Computed values

When FeNiGeSi (P21) is calculated with DFT (PBE), the volume is 12 Å³ per atom.
When zincblende GaP (F-43m, no. 216) is calculated with GFN1-xTB (tight binding), the volume is 23 Å³ per atom. When it is measured, the volume is 20.24 Å³/atom (diffraction).
We ran PBE+D3(BJ) on Ca3GeO (Imma, no. 74) and found that its volume is 21 Å³ per atom. Experiment gives Ca3GeO (Pm-3m) a volume of 21.14 Å³/atom (diffraction).
We ran DFT-LDA on MoSeTe (P3m1, no. 156) and found that its volume is 22 Å³ per atom.
We ran DFT (PBEsol) on Ti2Mo2CN (I-4m2) and found that its volume is 12 Å³ per atom.
We ran PBE+D3(BJ) on HfPtSe4 (C2/m, no. 12) and found that its volume is 23 Å³ per atom.
When NiAs-type CrTe is calculated with CHGNet 0.3.0 (machine-learned potential), the volume is 23 Å³ per atom. In experiments on it, the volume is 21.31 Å³/atom (diffraction).
When zincblende AlSb is calculated with DFT-LDA, the volume is 28 Å³ per atom. When it is measured, the volume is 28.86 Å³/atom (diffraction).
When Ru2GeSi (P2_1, no. 4) is calculated with PET-OMAD-S+D3(BJ) (machine-learned potential), the volume is 13 Å³ per atom.
When Ta2Nb5WC2N6 (I4mm) is calculated with DFT-LDA, the volume is 10 Å³ per atom.
We ran DFT-LDA on SnSb2Te4 (R-3m, no. 166) and found that its volume is 31 Å³ per atom. As measured, it has a volume of 31.94 Å³/atom (diffraction).
We ran DFT (PBEsol) on ZrSi2 (Cmcm) and found that its volume is 16 Å³ per atom. As measured, it has a volume of 16.71 Å³/atom (diffraction).
When Hf2Ge3SiN8 (Pm, no. 6) is calculated with DFT (PBE), the volume is 14 Å³ per atom.
We ran DFT (PBE) on Sn3SiC4 (P-43m, no. 215) and found that its volume is 15 Å³ per atom.
We ran MEAM (force field) on L12 Ni3Pt and found that its volume is 12 Å³ per atom.
When IrPt2Al4 (Cm, no. 8) is calculated with DFT (PBE), the volume is 18 Å³ per atom.